When half-Heusler PdTiGe (ε_biax = -0.75% in the (110) plane) is calculated with r2SCAN, the lowest optical phonon frequency at Γ (imaginary shown as negative) is 206.5 cm-1. When SnRe3Ge2 (P6/mmm) (at the lattice parameters of Mn3SnGe2) is calculated with SevenNet-l3i5 (machine-learned potential) (remark: without LO-TO splitting), the highest phonon wavenumber at q = 0 (without LO–TO splitting) is 342 cm-1. When cubic BAs (F-43m) is calculated with PBEsol, the total (electronic + ionic) dielectric constant is 10. When PbBe7S5Se3 (P3m1) is calculated with PET-OMat-S+D3(BJ) (machine-learned potential), the atomic volume is 17 Å³ per atom. We ran HSE06 on AlGaCuTa (Pmmm) and found that its mean density of states in a window of roughly ±0.2 eV centred on EF is 0.180 states/eV per atom, its ⟨vF⟩ is 8.552 10⁵ m/s, its modulus of rigidity (Hill average) is 93.16 GPa, its Young's modulus E in the Hill approximation is 232.4 GPa, its VRH Poisson's ratio is 0.248 and its longitudinal acoustic velocity (polycrystalline average) is 5.373 km s⁻¹. When AlGa2PSb2 (P3m1) (ε_biax = -1% in the (10-10) plane) is calculated with HISS, the atomic volume is 25 Å³ per atom. When AlInCu2S4 (I-42m) (at the lattice parameters of Cu2GaAlS4) is calculated with SCAN, the calculated Eg^dir is 1.186 eV. We ran PBEsol on ordered Mg0.2Zn0.8O (I-4) and found that its atomic volume is 12 Å³ per atom. When SrVNO2 (Ima2) is calculated with PBEsol (remark: without LO-TO splitting), the highest phonon wavenumber at q = 0 (without LO–TO splitting) is 883 cm-1. When Ni3IrSc2 (R-3m) is calculated with r2SCAN, the mean density of states in a window of roughly ±0.2 eV centred on EF is 0.915 states/eV per atom. Experimentally, unstrained PtCo (P4/mmm) has a net moment of 1.2 μB/atom. We ran PBEsol on L10 PtCo (uniaxially strained by +1.2% along [110]) and found that its total magnetic moment per atom is 1.1 μB per atom. When Rh4As4SO3 (Cm) is calculated with HISS, the calculated Eg^dir is 1.813 eV. We ran MS-PBEl on ordered SnS0.75Se0.25 (Pmmm) and found that its atomic volume is 25 Å³ per atom. When FeMg3O4 (Pm-3m) is calculated with r2SCAN (remark: not the ground state), the atomic volume is 9 Å³ per atom. When AuAg (Pmma) is calculated with EAM (force field) (remark: without LO-TO splitting), the highest phonon wavenumber at q = 0 (without LO–TO splitting) is 156 cm-1. We ran r2SCAN on Hf3Ba3Sb5P (Cm) and found that its density is 7.085 g/cm3, its ⟨dNN⟩ is 2.961 Å, its cell length a is 7.461 Å, its unit-cell parameter b is 12.90 Å, its lattice parameter c is 8.119 Å and its cell angle beta (conventional cell) is 107.8 °. We ran r2SCAN on Ni2PdIrSi2 (P4mm) and found that its mean density of states in a window of roughly ±0.2 eV centred on EF is 0.343 states/eV per atom. We ran r2SCAN on PbAlO3 (P-31m) (uniaxially strained by +1% along [11-20]) and found that its E(ε) − E(0) is 0.801 meV per atom and its uniaxial stress (+ tensile, − compressive) is 1.723 GPa. We ran HSE06 on TaZr2N3 (Immm) and found that its E_f is -1.5 eV/atom. When PtZrSTe3 (Pm) is calculated with r2SCAN+D3(BJ), the mean density of states in a window of roughly ±0.4 eV centred on EF is 0.222 states/eV per atom. We ran PBEsol on Ca3BAsO3 (P63/mmc) and found that its E_f is -2.5 eV/atom. When LiC2O2 (C2/m) (ε_biax = +1% in the (010) plane) is calculated with HSE06, the calculated energy band gap is 3.8 eV. We ran MACE-MPA-0 (machine-learned potential) on Sc2CaO4 (P2_1/m) and found that its modulus of rigidity (Hill average) is 38.87 GPa, its Young's modulus E in the Hill approximation is 104.9 GPa, its VRH Poisson's ratio is 0.349, its longitudinal acoustic velocity (polycrystalline average) is 6.991 km s⁻¹, its polycrystalline shear wave velocity is 3.365 km s⁻¹ and its θD from elastic constants is 474.1 K. When Mg4Cd2TeSe5 (P1) (+1% uniaxial strain along [001]) is calculated with PBEsol, the distance from magnesium to the furthest atom in its first coordination sphere is 2.761 Å and the mean ε_trans is -0.354 %.